Crystal & Symmetry & Case & measured & Functional & Computed direct gap E_g,dir [eV] \\
\hline
trigonal ordered Mg0.5Zn0.5O & P3m1, trigonal & +3% (11-20) biaxial strain & Mg0.5Zn0.5O (alloy, P63mc): band gap 4.5 eV (film) & GW (G₀W₀@LDA) & 3.579 \\
alpha-germanium monoselenide & - & under biaxial strain of +2% in the (100) plane, other dimensions fixed & unstrained GeSe (Pnma): smallest direct gap 1.15 eV (single crystal, room-temperature absorption) & GLLB-SC & 1.817 \\